DFT results

| crystal | symmetry | system | theory | remark | result | experiment |
|---|---|---|---|---|---|---|
| Ca3Pb6BiSb2 | C2/m, #12 | - | GGA-PBEsol | - | volume 28.5 Å³/atom | - |
| BaRhCoSb2 | I-4m2, #119 | - | TASK | - | density of states within about 0.2 eV of the Fermi level 0.461 states/eV per atom; spin polarisation near the Fermi level 6.63 %; largest spin moment on one atom 1.751 μB | - |
| CsRbPb2F6 | Pm | - | DD-r²SCANH | - | calculated band gap 7.25 eV | - |
| TiO2 | Pna21 | - | AM05 | - | lowest optical phonon at the zone centre (negative if imaginary) 10.75 cm⁻¹ | - |
| Mg2AgGaTe4 | I-42m | - | DFT-LDA | - | hole mass (harmonic mean over directions) 0.284 m_e | - |
| Sn3GeS2Se6 | P3m1, #156 | +2.4% uniaxial strain along [1-100] | rVV10 | - | lowest optical phonon at the zone centre (negative if imaginary) 16.16 cm⁻¹ | - |
| BaSrNiGa | R3m, #160 | at 2 GPa | r2SCAN meta-GGA | - | lowest optical phonon at the zone centre (negative if imaginary) 47.47 cm⁻¹ | - |
| Na4Be4AsP3 | I4mm | at 3 GPa | r2SCAN meta-GGA | - | lowest optical phonon at the zone centre (negative if imaginary) 146.4 cm⁻¹; mean electronic relative permittivity 6.807; long-wavelength refractive index (mean over directions) 2.609 | - |
| LiInTe2 | P-3m1, #164 | +0.75% uniaxial strain along [11-20] | r2SCAN meta-GGA | - | energy relative to the unstrained cell 0.248 meV/atom; uniaxial stress, positive in tension 0.381 GPa | - |
| RbKZnSn | P21/m, #11 | - | MGGAC | - | calculated band gap 0.64 eV | - |
| Ba2In2O5 | C2/m, #12 | - | GGA-PBEsol | - | volume 16.9 Å³/atom | Ba2In2O5 (Ima2): volume 16.97 Å³/atom (diffraction) |
| ZrNb3S8 | P-3m1, #164 | - | rVV10 | - | bulk modulus 46 GPa | - |
| CaGa2S2Te2 | C2, #5 | - | AK13 | - | hole mass (harmonic mean over directions) 0.769 m_e | - |
| CsGaAsH | P3m1, #156 | - | GGA-PBEsol | - | mean electron mass 0.08 m_e | - |
| BeZn2S3 | Imm2 | at 6 GPa | r2SCAN meta-GGA | - | lowest optical phonon at the zone centre (negative if imaginary) 90.67 cm⁻¹; mean electronic relative permittivity 5.360; long-wavelength refractive index (mean over directions) 2.315 | - |
| LaAlSeS | Pm | - | r2SCAN meta-GGA | - | energy of formation -1.63 eV/atom | - |
| Mg2Cd2S3Te | R3m, #160 | - | r2SCAN meta-GGA | - | energy of formation -1.06 eV/atom | - |
| YTlSe2 | P63/mmc | +1% biaxial strain in the (0001) plane | r2SCAN meta-GGA | without LO-TO splitting | top optical phonon 224 cm-1 | - |
| TaAu | P4/mmm, #123 | - | r2SCAN meta-GGA | - | volume 17.3 Å³/atom | - |
| Y2VFeO2Se4 | C2/m, #12 | - | SevenNet-0 (machine-learned potential) | - | bulk modulus 93 GPa | - |
| YAg2Al | P63/mmc, #194 | on the lattice of YPd2Al | HSE06 hybrid DFT | - | calculated band gap 0.00 eV | - |
| NbV2Zn3 | C2/m | on the lattice of NbV2Al3 | DFT-LDA | - | density of states within about 0.2 eV of the Fermi level 0.865 states/eV per atom | - |
| ordered AlP0.625Sb0.375 | Pm, #6 | +2.25% biaxial strain in the (010) plane | r2SCAN meta-GGA | without LO-TO splitting | top optical phonon 431 cm-1 | - |
| CaSc2ZrO6 | R3, #146 | - | MACE-MPA-0 (machine-learned potential) | - | volume 12.9 Å³/atom | - |
| V2NiSi2 | Immm | - | AM05 | - | density of states within about 0.2 eV of the Fermi level 0.517 states/eV per atom | - |
| NbAs | I41md, #109 | +2% biaxial strain in the (110) plane | r2SCAN meta-GGA | - | strain normal to the (110) plane -0.809 % | - |
| PtRuNi2Si2 | P4mm, #99 | - | PBEsol+DMFT | - | largest lasting moment of a d shell in the paramagnet 0.279 μB; largest instantaneous moment of a d shell 1.479 μB; mass enhancement of the quasiparticles 1.309 | - |
| SrMg2P2O8 | P-3, #147 | - | optB88-vdW | - | volume 14.4 Å³/atom | - |
| monoclinic Ag2CO3 | - | +0.75% shear strain between [001] and [010] | GGA-PBEsol | - | lowest optical phonon at the zone centre (negative if imaginary) 17.22 cm⁻¹ | - |
| Cd2Zn3S2Se3 | R3m, #160 | +2% biaxial strain in the (11-20) plane | Stillinger-Weber (force field) | - | lowest optical phonon at the zone centre (negative if imaginary) 46.67 cm⁻¹ | - |
| Cu2Ni2AsP | P4mm | - | r2SCAN meta-GGA | - | density 7.665 g/cm³; mean distance to the nearest neighbour 2.314 Å; lattice constant a 3.673 Å; lattice constant c 5.626 Å; mean distance from the Cu site to its first shell of neighbours 2.731 Å | - |
| Bi2O2Se | I4/mmm, #139 | +0.5% uniaxial strain along [001] | GGA-PBEsol | - | lattice constant a 3.871 Å; lattice constant c 12.21 Å; density 9.603 g/cm³; mean distance to the nearest neighbour 2.506 Å; shortest distance from Se to its first shell of neighbours 3.265 Å; longest distance from Se to its first shell of neighbours 3.871 Å | unstrained Bi2O2Se (tetragonal layered, I4/mmm): a = 3.88, c = 12.16 Å |